Calculated properties

The (101) surface of Zn2GeSiP4 in I-4 was studied in DFT (r2SCAN), where its surface energy σ equals 1.0 J/m^2.
Within r2SCAN+U, ordered Ba0.75Ca0.25TiP2O8 in #12 (NSP calculation) is found to have a density of 3.60 g/cm3.
Within hybrid DFT (HSE06), Sc2CS in #194 is found to have a computed smallest direct gap of 1.28 eV.
Within DFT (PBEsol), L12 ScPt3 in Pm-3m is found to have a mean E_vac for a set of vacancies of 2.06 eV.
rock-salt SrO (100) was studied in the study of adsorption in HSE06+D4 (starting from r2SCAN's structures), where its energy of adsorption of fluorine from D4-corrected HSE06 equals 0.906 eV.
NiRuS4 in P21/c was studied in DFT (r2SCAN), where its max. atomic moment equals 1.24 Bohr magnetons, its net magnetization equals 0.00 T and its energy of the lowest non-ferromagnetic order relative to the ferromagnetic state equals -68 meV per magnetic atom.
Within DFT (r2SCAN), V5Nb3 (010) in #65 is found to have an electron work function of 4.7 eV.
Within hybrid DFT (HSE06), Nb2BaO6 in #225 is found to have a computed band gap of 2.8 eV. As measured, Nb2BaO6 (C2221) has a band gap of 3.84 eV (powder, diffuse reflectance).
NbAgCs2Se4 in #70 was studied in DD-RSH-CAM with spin-orbit coupling, where its computed smallest vertical gap relative to the band gap Eg, both from DD-RSH-CAM equals 0.14 eV.
chalcopyrite GaAgTe2 (110) was studied in DD-RSH-CAM, as a correction to r2SCAN+rVV10, where its DD-RSH-CAM electron affinity equals 3.98 eV and its DD-RSH-CAM ionization potential of the most stable surface equals 5.51 eV.
Within r2SCAN+rVV10, Zr3As (100) in #86 is found to have an electron work function of 3.4 eV.
Fe4CoAl in P4/mmm was studied in DFT (r2SCAN), where its density equals 7.21 g/cm3, its ΔE vs. competing phases equals 74 meV per atom, its E_coh equals 4.63 eV/atom and its DOS at EF equals 0.59 per eV per atom.
ScNb2B6 in P6/mmm was studied in r2SCAN+rVV10, where its density equals 5.81 g/cm3, its ΔE vs. competing phases equals 19 meV per atom, its E_coh equals 7.07 eV/atom and its DOS at EF equals 0.21 per eV per atom.
Zn4MgY3 in #166 was studied in r2SCAN+rVV10, where its V/N equals 21 Å³/atom.
Within HSE06 with spin-orbit coupling where it matters, at 300 K, In3CuP2Te2 in #115 is found to have a m*_DOS,h (HSE06) of 0.31 m_0.
C4H10N2S in #14 was studied in r2SCAN+rVV10, where its compression modulus equals 13 GPa.